crystal & space group & case & method & remark & result & experimental value \\
\hline
olivine-type MgCoSiO$_{4}$ & - & - & PBE+U & - & net magnetic moment μ 0.00 μB/atom & - \\
GeBi$_{2}$Te$_{4}$ & - & two-dimensional crystal, uniaxially strained in-plane by -1.6%, normal to a shortest lattice vector & PBE & - & electron effective mass m* 0.11 m₀ & - \\
FeGa$_{2}$Se$_{4}$ & No. 121 & - & PBEsol & doubtful: it includes the strain energy of another functional's geometry & E$_{form}$ -0.39 eV/atom & - \\
ordered Al$_{0.5}$Ga$_{0.5}$As & No. 31 & - & LDA & - & relative energy E$_{rel}$ (reference: Cm ordering) -0.226 meV atom⁻¹ & - \\
ScSb$_{3}$Se$_{2}$Te$_{4}$ & No. 160 & - & MACE-MPA-0+D3(BJ) (machine-learned potential) & - & E$_{form}$ -0.49 eV/atom & - \\
LiNbO2 & P63/mmc & - & PBEsol & - & ε$_{s}$ 14.5 & - \\
VZrS$_{2}$Te$_{2}$ & No. 187 & - & optB88-vdW & - & average volume per atom 23.1 Å3/atom & - \\
Al$_{3}$PAs$_{2}$ & No. 156 & under biaxial strain of +1% in the (11$\bar{2}$0) plane & HSE06@PBE & - & calculated energy gap 1.99 eV & - \\
TlAuO & No. 67 & - & revPBE & - & average volume per atom 25.4 Å3/atom & - \\
ordered Sn$_{0.25}$Ge$_{0.75}$Se & No. 6 & +0.75% uniaxial strain parallel to [010] & GW (G₀W₀@PBE) & - & calculated minimum direct energy gap 1.063 eV & - \\
Y$_{3}$Si$_{2}$Cl & No. 164 & - & PBEsol & - & ρ 4.224 g/cm^3; mean nearest-neighbour (NN) spacing 2.816 Å; a-axis length 4.060 Å; unit-cell parameter c 9.866 Å; average Cl-site bond length (6 nearest neighbors) 2.946 Å & - \\
Ti$_{2}$Se$_{2}$STe & No. 156 & - & LDA & - & average volume per atom 20.9 Å3/atom & - \\
CsLuC$_{2}$O$_{6}$ & No. 15 & - & r2SCAN & - & average volume per atom 15.2 Å3/atom & - \\
BiSc$_{3}$Se$_{2}$Te$_{4}$ & No. 160 & - & PBE+D3(BJ) & - & average volume per atom 28.0 Å3/atom & - \\
ordered GeSe$_{0.5}$Te$_{0.5}$ & - & two-dimensional crystal & r²SCAN+rVV10 & - & CBM depth below vacuum 3.60 eV & - \\
Ru$_{4}$PbSi$_{3}$ & No. 146 & - & PBEsol & - & average volume per atom 14.4 Å3/atom & - \\
ordered Ta$_{0.25}$Nb$_{0.75}$N & No. 187 & -1.5% uniaxial strain parallel to [0001] & PBEsol & - & average volume per atom 10.5 Å3/atom & - \\
HfZrGe2O8 & C222 & - & CHGNet 0.3.0 (machine-learned potential) & without LO-TO splitting & ω$_{max}$(Γ) 818 cm⁻¹ & - \\
RhCo$_{4}$ & No. 166 & - & PBEsol & - & average volume per atom 11.3 Å3/atom & - \\
Ta$_{2}$NbTe$_{6}$ & No. 8 & under biaxial strain of +1.5% in the (100) plane & PBE+D3(BJ) & - & a-axis length 14.35 Å; unit-cell parameter b 3.653 Å; unit-cell parameter c 9.343 Å; ρ 8.841 g/cm^3; mean nearest-neighbour (NN) spacing 2.742 Å; minimum first-shell distance around Nb 2.672 Å & - \\
Al$_{6}$P$_{5}$As & No. 6 & - & PBE & doubtful: it includes the strain energy of another functional's geometry & E$_{form}$ -0.60 eV/atom & - \\
Mg$_{2}$Sn$_{3}$O$_{5}$ & No. 44 & - & PBEsol & - & harmonic mean of the directional hole effective masses 0.697 m₀ & - \\
CoNi$_{3}$Si$_{8}$ & No. 47 & +3.6% uniaxial strain parallel to [001] & WC & doubtful: the k-mesh, or the interpolation on it, may be too coarse & density of states within about 0.4 eV of the Fermi energy 0.204 states/eV per atom & - \\
PbZn$_{3}$S$_{4}$ & No. 160 & - & PBE & - & harmonic mean of the directional hole effective masses 0.616 m₀ & - \\
HfTaC$_{2}$ & No. 123 & - & PBEsol & - & average volume per atom 11.6 Å3/atom & - \\
Mn$_{2}$PtPd$_{5}$ & No. 123 & - & PET-OMat-S (machine-learned potential) & - & bulk elastic modulus 146 GPa & - \\
CuSbCl$_{2}$I$_{2}$ & No. 156 & under an applied pressure of 1 GPa & LDA & - & density of states within about 0.2 eV of the Fermi energy 0.619 states/eV per atom & - \\
MgCdZn$_{2}$S$_{4}$ & No. 156 & - & PBE+D3(BJ) & - & harmonic mean of the directional hole effective masses 0.544 m₀ & - \\
Ta$_{5}$NbC$_{6}$ & No. 174 & under an applied pressure of 3 GPa & MACE-MPA-0 (machine-learned potential) & - & average volume per atom 12.2 Å3/atom & - \\
Li2FeO3 & Cmc21 & -2% biaxial strain in the (100) plane & PBEsol0 & doubtful: the cells may differ in a second way, such as a distortion that only some of them made, so their differences needn't come from the stated change & calculated minimum direct energy gap 2.659 eV; largest atomic spin magnetic moment 3.298 Bohr magnetons & - \\
corderoite (Hg3S2Cl2) & I213 & at 1 GPa & PBE & - & average volume per atom 26.8 Å3/atom & Hg3S2Cl2 (I213) at ambient pressure: volume 25.52 Å³/atom (diffraction) \\
double perovskite Sr$_{2}$ZnMoO$_{6}$ & No. 87 & - & PBEsol & without LO-TO splitting & ω$_{max}$(Γ) 797 cm⁻¹ & - \\